rock salt hafnium nitride (Fm-3m, No. 225), -1% uniaxial deformation along [001]
functional: PBE
lowest zone-centre optic mode frequency (negative when imaginary): 482.9 cm⁻¹

C5Si7 (P3m1, No. 156), 1.5 GPa
functional: GFN1-xTB (tight binding)
volume: 12.7 A^3/atom

ZnSe (F-43m), on the lattice of ZnS
functional: revPBE
theoretical band-gap energy: 2.12 eV
measured: unstrained ZnSe (cubic (Td)): band gap 2.82 eV (single crystal, direct)

HgZn (P4/mmm)
functional: LDA
remark: doubtful
average vF: 13.83 10⁵ m/s

BST50 (P4mm, No. 99)
functional: PBEsol
lowest zone-centre optic mode frequency (negative when imaginary): -81.25 cm⁻¹
direction-averaged optical dielectric constant: 6.270
long-wavelength refractive index n∞ averaged over polarisation directions: 2.504
linear birefringence (e-ray index minus o-ray index): -0.090
measured: Ba0.5Sr0.5TiO3 (alloy, Pm-3m): electronic permittivity 5.48 (298 K, square of refractive index, film deposited at 50% OMR, refractive index squared), refractive index 1.97 (film, at 800 nm)

MgCd2ZnO4 (P3m1)
functional: PBE0@PBE
theoretical direct gap Eg,dir: 2.142 eV

Ta2O5 (Pmmn), -2.25% uniaxial strain along [010], other dimensions held
functional: PET-OMAD-S (machine-learned potential)
remark: doubtful
E(ε) − E(0): 8.035 meV/atom
uniaxial normal stress (compression negative): -8.278 GPa

InScSTe2, sheet
functional: PET-OMAD-S (machine-learned potential)
ΔEf: -0.88 eV atom⁻¹

YScIn2N4 (yttrium scandium indium nitride) (Pmmm, No. 47), +3% uniaxial deformation along [001]
functional: PBE
volume: 13.6 A^3/atom

MgZnO2 (P3m1)
functional: PBEsol+D3
theoretical direct gap Eg,dir: 1.475 eV
measured: MgZnO2 (alloy, P63mc): band gap 4.5 eV (film)

VSe2 (P-3m1)
functional: LDA
electronic density of states near the Fermi level (within about 0.2 eV): 0.758 states/eV per atom
average vF: 3.230 10⁵ m/s

intermetallic In3GaBi4 (Pmm2, No. 25)
functional: PBE+D4
electronic density of states near the Fermi level (within about 0.2 eV): 0.293 states/eV per atom